{"formula": "Sr5Ge3", "sg": "P4/ncc", "xc": "DFT (r2SCAN)", "compression modulus [GPa]": 32}
{"formula": "NiLi2O3", "sg": "#12", "xc": "r2SCAN+U", "compression modulus [GPa]": 133}
{"formula": "Ca7Re8O32", "sg": "P-4", "xc": "DFT (r2SCAN)", "compression modulus [GPa]": 69}
{"formula": "TiFeK2O4", "sg": "#29", "xc": "r2SCAN+U", "compression modulus [GPa]": 52}
{"formula": "AlScCa", "sg": "#139", "xc": "DFT (r2SCAN)", "compression modulus [GPa]": 39}
{"formula": "K2ZrO2(O2)", "sg": "P-1", "case": "no spin", "xc": "DFT (r2SCAN)", "compression modulus [GPa]": 40}
{"formula": "Ir5Os4", "sg": "#139", "xc": "DFT (r2SCAN)", "compression modulus [GPa]": 390}
{"formula": "In2TlF7", "sg": "#71", "xc": "r2SCAN+rVV10", "compression modulus [GPa]": 60}
{"formula": "Bi4Ra3Li4", "sg": "#71", "xc": "r2SCAN+rVV10", "compression modulus [GPa]": 30}
{"formula": "ZnCd2Te2Se", "sg": "#36", "xc": "r2SCAN+rVV10", "compression modulus [GPa]": 49}
{"formula": "Ti6ZrHfN8", "sg": "#225", "xc": "DFT (r2SCAN)", "compression modulus [GPa]": 285}
{"formula": "B20 CoSi", "sg": "#198", "observed": "bulk modulus = 207 GPa", "xc": "r2SCAN+rVV10", "compression modulus [GPa]": 251}
{"formula": "Hg3Sb4Te4F28", "sg": "#2", "xc": "r2SCAN+rVV10", "compression modulus [GPa]": 18}
{"formula": "L12 Zn3Nb", "xc": "DFT (PBEsol)", "compression modulus [GPa]": 140}
{"formula": "InScO3", "sg": "#73", "xc": "DFT (r2SCAN)", "compression modulus [GPa]": 177}
{"formula": "In4Cd2Ni21SbN7", "sg": "#123", "xc": "DFT (r2SCAN)", "compression modulus [GPa]": 200}